First-principles data

crystal & space group & method & result & lab value \\
\hline
LaPt$_{5}$ & No. 191 & r2SCAN & plasma energy 5.0 eV; root mean square Fermi speed 0.53 ×10⁶ m/s; states of both spins at Fermi level 0.64 per eV per atom; electron phonon coupling lambda 0.45; transport electron phonon coupling 0.48; phonon energy below which half of the transport coupling lies 9.3 meV & - \\
hcp Re & - & PBEsol with spin–orbit coupling & plasma energy 6.4 eV; root mean square Fermi speed 0.59 ×10⁶ m/s; states of both spins at Fermi level 0.65 per eV per atom; electron phonon coupling lambda 0.52; transport electron phonon coupling 0.50; phonon energy below which half of the transport coupling lies 16 meV & electron–phonon coupling constant 0.46 (by McMillan's formula) \\
Y$_{2}$AgIn & No. 225 & r2SCAN & plasma energy 2.9 eV; root mean square Fermi speed 0.37 ×10⁶ m/s; states of both spins at Fermi level 0.62 per eV per atom; electron phonon coupling lambda 0.38; transport electron phonon coupling 0.41; phonon energy below which half of the transport coupling lies 5.9 meV & - \\
SrIrGe$_{3}$ & No. 107 & r2SCAN & plasma energy (a) 3.7 eV; plasma energy (c) 4.7 eV & - \\
Zr$_{3}$RhIrIn$_{3}$ & No. 174 & r2SCAN & plasma energy 3.4 eV; root mean square Fermi speed 0.52 ×10⁶ m/s; coupling weighted logarithmic mean phonon energy 14 meV; coupling weighted root mean square phonon energy 16 meV; lambda times mean square phonon energy 68 meV²; phonon energy below which half of lambda lies 14 meV & - \\
A15 W$_{3}$Si & - & PBEsol with spin–orbit coupling & plasma energy 5.7 eV; root mean square Fermi speed 0.67 ×10⁶ m/s; states of both spins at Fermi level 0.40 per eV per atom; electron phonon coupling lambda 0.46; transport electron phonon coupling 0.46; phonon energy below which half of the transport coupling lies 16 meV & - \\
NbCu2 & P6/mmm & r2SCAN & plasma energy 4.8 eV; root mean square Fermi speed 0.69 ×10⁶ m/s; states of both spins at Fermi level 0.25 per eV per atom; electron phonon coupling lambda 0.19; transport electron phonon coupling 0.22; phonon energy below which half of the transport coupling lies 21 meV & - \\
Zr$_{5}$Sn$_{3}$N & No. 193 & r2SCAN & plasma energy (a) 2.1 eV; plasma energy (c) 3.1 eV & - \\
SrCo$_{2}$Al$_{9}$ & No. 191 & r2SCAN & plasma energy (a) 2.9 eV; plasma energy (c) 4.0 eV & - \\
DyRh2Si2 & I4/mmm & r2SCAN & plasma energy (a) 3.8 eV; plasma energy (c) 5.4 eV & - \\
Y$_{3}$Mg$_{3}$PdGe$_{2}$ & No. 189 & r2SCAN & plasma energy 2.4 eV; root mean square Fermi speed 0.42 ×10⁶ m/s; coupling weighted logarithmic mean phonon energy 17 meV; coupling weighted root mean square phonon energy 20 meV; lambda times mean square phonon energy 77 meV²; phonon energy below which half of lambda lies 18 meV & - \\
PtSi & No. 63 & r2SCAN & plasma energy 4.3 eV; root mean square Fermi speed 0.67 ×10⁶ m/s; states of both spins at Fermi level 0.25 per eV per atom; electron phonon coupling lambda 0.45; transport electron phonon coupling 0.43; phonon energy below which half of the transport coupling lies 12 meV & PtSi (Pnma): plasma energy 3.69 eV (film, IR ellipsometry) \\
Sc$_{5}$Ge$_{3}$S & No. 193 & r2SCAN & plasma energy 1.7 eV; root mean square Fermi speed 0.19 ×10⁶ m/s; coupling weighted logarithmic mean phonon energy 20 meV; coupling weighted root mean square phonon energy 24 meV; lambda times mean square phonon energy 140 meV²; phonon energy below which half of lambda lies 22 meV & - \\
Hf$_{2}$Pd & No. 139 & PBEsol with spin–orbit coupling & plasma energy 4.6 eV; root mean square Fermi speed 0.53 ×10⁶ m/s; states of both spins at Fermi level 0.56 per eV per atom; electron phonon coupling lambda 0.33; transport electron phonon coupling 0.32; phonon energy below which half of the transport coupling lies 11 meV & - \\
TiV$_{3}$Ga$_{2}$C$_{2}$ & No. 156 & r2SCAN & plasma energy 3.0 eV; root mean square Fermi speed 0.31 ×10⁶ m/s; coupling weighted logarithmic mean phonon energy 30 meV; coupling weighted root mean square phonon energy 40 meV; lambda times mean square phonon energy 410 meV²; phonon energy below which half of lambda lies 32 meV & - \\
HfTi$_{2}$O & No. 65 & r2SCAN & plasma energy 3.8 eV; root mean square Fermi speed 0.41 ×10⁶ m/s; states of both spins at Fermi level 0.49 per eV per atom; electron phonon coupling lambda 0.29; transport electron phonon coupling 0.33; phonon energy below which half of the transport coupling lies 26 meV & - \\
FePd$_{5}$ & No. 65 & PBEsol & plasma energy (carriers by spin, majority) 4.5 eV; states at Fermi level (carriers by spin, majority) 0.27 per eV per atom; electron phonon coupling lambda (carriers by spin, majority) 0.12; transport electron phonon coupling (carriers by spin, majority) 0.12; plasma energy (carriers by spin, minority) 3.0 eV; states at Fermi level (carriers by spin, minority) 0.68 per eV per atom & - \\
ThRh & Cmcm & r2SCAN & plasma energy (a) 5.6 eV; plasma energy (b) 4.5 eV; plasma energy (c) 6.2 eV & - \\
Ni$_{2}$CuAl & No. 123 & r2SCAN & plasma energy 4.1 eV; root mean square Fermi speed 0.58 ×10⁶ m/s; coupling weighted logarithmic mean phonon energy 20 meV; coupling weighted root mean square phonon energy 24 meV; lambda times mean square phonon energy 64 meV²; phonon energy below which half of lambda lies 20 meV & - \\
BaMg$_{2}$InGa & No. 107 & r2SCAN & plasma energy 4.6 eV; root mean square Fermi speed 0.74 ×10⁶ m/s; coupling weighted logarithmic mean phonon energy 12 meV; coupling weighted root mean square phonon energy 15 meV; lambda times mean square phonon energy 77 meV²; phonon energy below which half of lambda lies 11 meV & - \\
PrSi & No. 62 & r2SCAN & plasma energy 3.2 eV; root mean square Fermi speed 0.39 ×10⁶ m/s; states of both spins at Fermi level 0.65 per eV per atom; electron phonon coupling lambda 0.40; transport electron phonon coupling 0.44; phonon energy below which half of the transport coupling lies 14 meV & - \\
antiperovskite Sc$_{3}$SnC & - & r2SCAN & plasma energy 3.0 eV; root mean square Fermi speed 0.35 ×10⁶ m/s; coupling weighted logarithmic mean phonon energy 28 meV; coupling weighted root mean square phonon energy 34 meV; lambda times mean square phonon energy 220 meV²; phonon energy below which half of lambda lies 27 meV & - \\
Fe3AlSi2 & P4/mmm & r2SCAN & plasma energy (a) 5.0 eV; plasma energy (c) 4.7 eV & - \\
NaAlSi & No. 129 & r2SCAN & plasma energy 1.6 eV; root mean square Fermi speed 0.38 ×10⁶ m/s; coupling weighted logarithmic mean phonon energy 20 meV; coupling weighted root mean square phonon energy 26 meV; lambda times mean square phonon energy 200 meV²; phonon energy below which half of lambda lies 22 meV & - \\